Calculated properties

SbAlPAs (space group Cm, monoclinic) by r2SCAN => ⟨dNN⟩ (Sb site, 4-fold coordination) 2.742 Å
Ti2PdNiSi4 (space group Pm, monoclinic), -1.2% [010] uniaxial strain by HSE06 => DOS near EF (about ±0.2 eV) 0.243 states/eV per atom
K2BaMnV2O8 (space group P-3m1, trigonal), biaxial ε∥ = +1%, (11-20) plane by r2SCAN (remark: doubtful) => hole eff. mass (directional harmonic avg.) 8.223 mₑ
Zn4GeSb3 (space group Pm-3m) by PET-OMAD-S (machine-learned potential) => atomic volume 21 Å³ per atom
lithium scandium oxide (LiScO2) (space group R-3m, rhombohedral) by rigid-ion Morse (force field) => elastic constant C11 220.6 GPa, elastic constant C12 64.77 GPa, elastic constant C13 59.25 GPa, elastic constant C33 384.4 GPa, elastic constant C44 -9.17 GPa
SrNiCuAu (space group Pm), +1% biaxial strain in the (100) plane by HLE17 => DOS near EF (about ±0.2 eV) 0.420 states/eV per atom
Co4Sb4SeS3 (space group R3, rhombohedral), at the lattice parameters of Ir4Sb4SeS3 by HSE03 => calculated minimum vertical band gap 1.366 eV
NbCu3 (space group Pm-3m), on the lattice of NbRu3 by PBEsol => mean NN distance 2.723 Å, ⟨dNN⟩ (Cu site, 12-fold coordination) 2.723 Å
nickel titanium oxide (NiTiO3) (space group R32, rhombohedral), biaxial ε∥ = -1.5%, (0001) plane by HSE06 (remark: not the ground state) => calculated band gap 2.9 eV
AgNCO (space group Cm) by LDA (remark: doubtful: it includes the strain energy of another functional's geometry) => ΔEf 0.3 eV per atom
CuBeSe2 (space group I-42d, tetragonal) by BEEF-vdW => ΔEf -0.4 eV per atom
Al2W5 (space group R-3m, rhombohedral) by PBEsol => elastic constant C33 458.6 GPa, elastic constant C44 45.73 GPa, ν_VRH 0.346, speed of sound (longitudinal, polycrystalline) 4.682 km s⁻¹, polycrystalline transverse sound velocity 2.273 km s⁻¹, ΘD (elastic) 305.7 K
CaAuHg3 (space group I4mm, tetragonal) by PET-OMat-S (machine-learned potential) => elastic constant C44 10.86 GPa, ν_VRH 0.387
vanadia (V2O5) (space group Pbam, orthorhombic), +3% shear, axes [010] and [001] by r2SCAN => calculated minimum vertical band gap 1.591 eV [expt.: unstrained V2O5 (Pmmn): smallest direct gap 2.3 eV (powder, diffuse reflectance)]
ordered Al2Te1.5Se1.5 (space group Cm, monoclinic) by vdW-DF-C09 => atomic volume 30 Å³ per atom
Ti2WAl2 (space group C2/m), +2.4% biaxial strain in the (001) plane, other dimensions held by HSEsol => calculated band gap 0.0 eV